First-principles data

At the r2SCAN+rVV10 level, Mg2Y3Lu (P4/mmm) shows a density of states within about 0.2 eV of the Fermi level of 1.239 states/eV per atom.
According to HSE06+D3(BJ), gamma-indium(II) selenide (R3m, no. 160) (at 2 GPa) has a calculated smallest direct gap of 1.183 eV. In the lab, InSe (rhombohedral, R3m) at ambient pressure shows a smallest direct gap of 1.35 eV.
According to GGA-PBEsol, Mg4N2BrI (R-3m, no. 166) has a volume of 16 Å³ per atom.
According to HSE12s+SOC, wolframite indium orthoniobate has a calculated smallest direct gap of 5.426 eV.
At the r2SCAN+rVV10+SOC level, CdZr2Mg2 (I4/mmm, no. 139) shows a density of states within about 0.2 eV of the Fermi level of 0.837 states/eV per atom.
According to GGA-PBEsol, BiBa2Li2As (P-6m2, no. 187) has an elastic Debye temperature of 229.3 K.
At the PET-OMAD-S (machine-learned potential) level, Zn3AuSr (I4mm, no. 107) shows a bulk modulus of 61 GPa.
According to r²SCAN, Pd3Nb2Ta (P4/mmm, no. 123) has a density of states within about 0.2 eV of the Fermi level of 0.794 states/eV per atom, a Drude plasma energy (mean over directions) of 6.438 eV, a Drude plasma energy (in the basal plane) of 6.519 eV, a Drude plasma energy (along c) of 6.271 eV, a resistivity times mean free path, ρλ (mean over directions) of 7.199 10⁻¹⁶ Ω m² and a resistivity times mean free path, ρλ (in the basal plane) of 6.998 10⁻¹⁶ Ω m².
According to r²SCAN, Ca6S5 (C2/m, no. 12) has a volume of 25 Å³ per atom.
At the HSE level, Mg3NSb (Pm-3m, no. 221) shows a volume of 16 Å³ per atom.
According to r²SCAN, Al3In3P2Sb4 (P3m1, no. 156) has a lowest optical phonon at the zone centre (negative if imaginary) of 29.13 cm⁻¹.
At the TASK level, HgMg3Te4 (P-43m, no. 215) (at 6 GPa) shows a calculated band gap of 2.1 eV.
According to r²SCAN, In2Ga2As3P (R3m) has a highest zone-centre vibration of the computed cell of 369.8 cm⁻¹ and an energy of mixing from InGaP2 and InGaAs2 in the R-3m structure of 1.064 meV/atom.
According to r²SCAN, Al2AsSb (P3m1, no. 156) has a volume of 26 Å³ per atom.
According to PET-OMat-S (machine-learned potential), Pt2Mo (Immm, no. 71) (-0.8% biaxial strain in the (100) plane) has a lowest optical phonon at the zone centre (negative if imaginary) of 102.7 cm⁻¹.
According to HSE06+BSE, Rb2GeF4Br2 (I4/mmm) has a binding energy of the lowest direct exciton of 2.086 eV, an energy of the lowest bright exciton of 4.083 eV and a refractive index at 589 nm with excitons of 1.690.
According to PBEsol+SOC, LaRhSi2 (R-3m) has a density of states within about 0.2 eV of the Fermi level of 0.425 states/eV per atom and a mean Fermi velocity of 4.276 10⁵ m/s.
According to SCAN+rVV10, 1T-PdS2 (P-3m1) has a density of states within about 0.4 eV of the Fermi level of 0.274 states/eV per atom.
According to GGA-PBEsol, Ag2BeGeO4 (I-4, no. 82) has an elastic constant C44 of 11.80 GPa, a Poisson's ratio (Hill average) of 0.423, a longitudinal speed of sound in a polycrystal of 4.952 km/s, a transverse speed of sound in a polycrystal of 1.806 km/s and an elastic Debye temperature of 269.3 K.
At the r²SCAN level, alpha-V2O5 (Pmmn) (+3% biaxial strain in the (100) plane) shows a volume of 13 Å³ per atom. Experimentally, unstrained V2O5 (Pmmn) has a volume of 12.65 Å³/atom (diffraction).
At the HISS level, Co2CaSiSb (Fmm2, no. 42) shows a volume of 17 Å³ per atom.
At the r²SCAN level, Ba2CaB2Se4O2 (P-1) shows an elastic Debye temperature of 237.8 K.
At the GGA-PBEsol level, CuIr2Ta (I4/mmm, no. 139) (+1.6% biaxial strain in the (001) plane) shows a lowest optical phonon at the zone centre (negative if imaginary) of 138.7 cm⁻¹.
At the rMS-RPBEl level, Mg5SrAs4 (P-3m1, no. 164) shows a volume of 24 Å³ per atom.
At the WC level, TiCrCN (R3m, no. 160) (at 7.5 GPa) shows a calculated band gap of 0.0 eV.
At the OFR2 level, CaYIr2Ga (Imm2) shows a density of states within about 0.2 eV of the Fermi level of 0.534 states/eV per atom.
At the r²SCAN level, SrK2I4 (C2/m, no. 12) (remark: doubtful) shows a hole mass (harmonic mean over directions) of 1.936 m_e.
According to r²SCAN, Hf3C (Immm, no. 71) (on the lattice of Ti3C) has a mean distance to the nearest neighbour of 2.120 Å and a mean distance from the Hf site to its 2 nearest neighbours of 2.131 Å.
At the HSE level, K2Ca2SbBi (P4mm, no. 99) shows an electron effective mass of 0.20 electron masses.
According to mBEEF, CdAgCaSi2 (I-4m2, no. 119) has a formation energy of -0.2 eV per atom.
According to PET-MAD-S 1.6 (machine-learned potential), NbTaC2 (P-6, no. 174) has a volume of 12 Å³ per atom.
At the GGA-PBEsol level, Sb2OSSe (C2/m, no. 12) (remark: doubtful: it includes the strain energy of another functional's geometry) shows a formation energy of -0.6 eV per atom.